{"compound": "hexagonal Ni₂Nb", "space_group": "P6₃/mmc, hexagonal", "system": "biaxially strained by -3% in the (0001) plane", "method": "DFT (r2SCAN)", "V/N [Å³/atom]": 12.2}
{"compound": "Sc2IrCo", "space_group": "P4/mmm", "system": "P4/mmm order with 33% unlike pairs", "method": "DFT (PBEsol)", "V/N [Å³/atom]": 15.4}
{"compound": "tetragonal Al₂Sr₃O₆", "space_group": "I4/mmm, tetragonal", "method": "rigid-ion Morse (force field)", "V/N [Å³/atom]": 13.1}
{"compound": "CsH5P2O8", "space_group": "P-1", "system": "+3% biaxial strain in the (100) plane", "observed": "unstrained CsH5P2O8 (P-1): volume 12.22 Å³/atom (diffraction)", "method": "PET-OMat-S+D3(BJ) (machine-learned potential)", "V/N [Å³/atom]": 12.6}
{"compound": "MgSnO3", "space_group": "P4/mbm", "method": "MACE-MPA-0 (machine-learned potential)", "V/N [Å³/atom]": 12.2}
{"compound": "tetragonal InAg₂AsSe₄", "space_group": "I-4, tetragonal", "method": "DFT (PBEsol)", "V/N [Å³/atom]": 27.2}
{"compound": "post-perovskite Fe₂O₃", "space_group": "Cmcm, orthorhombic", "system": "biaxially strained by +1.2% in the (010) plane", "observed": "unstrained Fe2O3 (R-3c): volume 10.06 Å³/atom (diffraction)", "method": "DFT (r2SCAN)", "V/N [Å³/atom]": 9.8}
{"compound": "triclinic Pb₄H₆Cl₁₀Si₄", "space_group": "P-1, triclinic", "system": "at p = 3 GPa", "method": "r²SCAN+rVV10", "V/N [Å³/atom]": 20.5}
{"compound": "orthorhombic MoNb₂O₈", "space_group": "Cmm2, orthorhombic", "method": "DFT (r2SCAN)", "V/N [Å³/atom]": 14.0}
{"compound": "C10H6Se2", "space_group": "P-1", "system": "+1% biaxial strain in the (001) plane", "observed": "unstrained C10H6Se2 (P-1): volume 12.25 Å³/atom (298 K, diffraction)", "method": "rVV10", "V/N [Å³/atom]": 11.8}
{"compound": "trigonal Pb₃Cd₃S₂Se₄", "space_group": "P3m1, trigonal", "method": "N12", "V/N [Å³/atom]": 31.9}
{"compound": "orthorhombic CuO₂", "space_group": "Cmcm, orthorhombic", "observed": "CuO2 (Fmmm): volume 18.93 Å³/atom (diffraction)", "method": "r²SCAN+D3(BJ)", "V/N [Å³/atom]": 9.1}
{"compound": "Rb4CdAs2", "space_group": "R-3m", "method": "DFT (r2SCAN)", "V/N [Å³/atom]": 43.2}
{"compound": "trigonal Nb₂TaS₃Se₃", "space_group": "P3m1, trigonal", "method": "rev-vdW-DF2", "V/N [Å³/atom]": 20.3}
{"compound": "tetragonal MnBa₂TeO₆", "space_group": "P4/mmm, tetragonal", "observed": "MnBa2TeO6 (Fm-3m): volume 13.91 Å³/atom (diffraction)", "method": "hybrid DFT (HSE06)", "V/N [Å³/atom]": 14.0}
{"compound": "triclinic C₄H₉NO₂Se", "space_group": "P-1, triclinic", "method": "r²SCAN+D3(BJ)", "V/N [Å³/atom]": 8.9}
{"compound": "Sr2SnZr3O9", "space_group": "P4/mmm", "method": "DFT (PBEsol)", "V/N [Å³/atom]": 14.1}
{"compound": "In3GaP3Sb", "space_group": "Amm2", "method": "hybrid DFT (HSE06)", "V/N [Å³/atom]": 26.4}
{"compound": "monoclinic Ga₂Sr₃As₄", "space_group": "C2/m, monoclinic", "system": "under uniaxial strain of -0.5% in the [010] direction", "method": "DFT (PBEsol)", "V/N [Å³/atom]": 25.7}
{"compound": "monoclinic NiHfSi₃", "space_group": "P2/m, monoclinic", "method": "DFT (r2SCAN)", "V/N [Å³/atom]": 14.7}
{"compound": "orthorhombic Cu₅Pt₃", "space_group": "Cmmm, orthorhombic", "method": "SevenNet-l3i5 (machine-learned potential)", "V/N [Å³/atom]": 13.4}
{"compound": "tetragonal B₄N₂AsSb", "space_group": "P-4m2, tetragonal", "method": "DFT (PBEsol)", "V/N [Å³/atom]": 10.3}
{"compound": "orthorhombic NiCo₂Rh", "space_group": "Pmm2, orthorhombic", "system": "biaxially strained by -0.75% in the (001) plane", "method": "MACE-MPA-0 (machine-learned potential)", "V/N [Å³/atom]": 11.8}
{"compound": "HfOI2", "space_group": "R3m", "system": "at 1 GPa", "method": "DFT-LDA", "V/N [Å³/atom]": 22.1}
{"compound": "triclinic ZrIn₄Te₄", "space_group": "P-1, triclinic", "method": "DFT (r2SCAN)", "V/N [Å³/atom]": 32.7}
{"compound": "orthorhombic ordered SrMn₂Si₁.₅Ge₀.₅", "space_group": "Amm2, orthorhombic", "system": "at p = 4 GPa", "method": "SevenNet-0 (machine-learned potential)", "V/N [Å³/atom]": 17.1}
{"compound": "hexagonal In₅C₃N", "space_group": "P6₃mc, hexagonal", "method": "BEEF-vdW", "V/N [Å³/atom]": 17.5}
{"compound": "tetragonal Ga₆CoBa", "space_group": "P4/mmm, tetragonal", "system": "at p = 15 GPa", "method": "SevenNet-l3i5 (machine-learned potential)", "V/N [Å³/atom]": 16.7}
{"compound": "monoclinic ordered Mg₀.₅Zn₀.₃₇₅Cd₀.₁₂₅Se", "space_group": "C2, monoclinic", "method": "hybrid DFT (HSE06)", "V/N [Å³/atom]": 25.4}
{"compound": "rhombohedral ordered Sc₂Cd₀.₅Zn₀.₅Cu", "space_group": "R-3m, rhombohedral", "system": "biaxially strained by -0.75% in the (0001) plane", "method": "DFT (r2SCAN)", "V/N [Å³/atom]": 18.4}
{"compound": "BaCaHgP2", "space_group": "Cmc21", "method": "SG4", "V/N [Å³/atom]": 25.4}
{"compound": "cubic RhFe₇Re₄Si₄", "space_group": "P-43m, cubic", "method": "DFT (PBEsol)", "V/N [Å³/atom]": 12.0}